Computed values

Calculations on MgCuBe in Imma with PBE yield a calculated E_gap of 0.0 eV.
With r²SCAN+U, we obtain for CrV3O6 in R3 a magnetic moment per atom of 0.0 μB per atom.
With r²SCAN+U, we obtain for Ni7O8 in C2/m a magnetic moment per atom of 0.0 μB per atom.
With r2SCAN, we obtain for Dy2RhAg in P4/mmm a formation energy per atom of -0.6 eV/atom.
Calculations on Re(PO4)F in P-1 with r²SCAN+rVV10 yield a largest atom-resolved magnetic moment of 1.43 μ_B, a magnetization of 0.00 T and an energy of the lowest non-ferromagnetic order relative to the ferromagnetic state of -23 meV per magnetic atom.
Calculations on BeCoFeP in P4/nmm with PBE yield a formation energy per atom of -0.5 eV/atom.
Calculations on Zr6FeSn2 in P-62m with r2SCAN yield a largest atom-resolved magnetic moment of 1.82 μ_B, a magnetization of 0.00 T, an abs((N_↑ − N_↓)/(N_↑ + N_↓)) at E_F of 0.0 % and an energy of the lowest non-ferromagnetic order relative to the ferromagnetic state of -6 meV per magnetic atom.
With HSE06, we obtain for SnPtI₆ in R-3 a calculated E_gap of 0.6 eV.
Calculations on Ti₂KF₇ in Fmmm with r²SCAN+U yield a volume of 12 Å³/atom.
Calculations on AlCu₃K₃F₁₂ in R-3m with r²SCAN+rVV10 yield a ρ of 3.86 g/cm^3, a formation energy with respect to competing phases of 35 meV per atom and an E_coh per atom of 4.26 eV/atom.
Calculations on Mn₃Cu₂Te₄ in P-42m with r²SCAN+rVV10 yield a formation energy per atom of -0.3 eV/atom.
With r²SCAN+rVV10 with independent particles and HSE06's gap, at 589 nm, we obtain for Cd₂Ra₃O₃S₂ in R3m (gap: HSE06, wavelength: 589, thickness: 500) a sub-direct-gap refractive index n(589 nm) of 2.21 and a birefringence Δn at 589 nm for a photon energy below the direct gap of 0.145.
With r²SCAN+U, we obtain for V₃Mn₃O₁₀ in P-1 a volume of 12 Å³/atom.
Calculations on lithium metaborate (LiBO₂) in C2/c with r²SCAN+rVV10 yield a volume of 8 Å³/atom. Experimentally, LiBO2 (P21/c) has a volume of 9.26 Å³/atom (diffraction).
Calculations on Ga₂Hf₃ in Cmmm with r2SCAN yield a calculated E_gap of 0.0 eV.
Calculations on CuKH₂ in I4/mcm with r²SCAN+rVV10 yield a ρ of 2.89 g/cm^3 and an E_coh per atom of 2.50 eV/atom.